We ran r2SCAN+rVV10 on rhombohedral PdBr$_2$ [R-3] (NM calculation) and found that its average volume per atom is 26 Å^3/atom. In the lab, PdBr2 (C2/c) shows a volume of 27.39 Å³/atom (diffraction). When PaHfRu2 [Fm-3m] is calculated with r²SCAN, the average volume per atom is 19 Å^3/atom.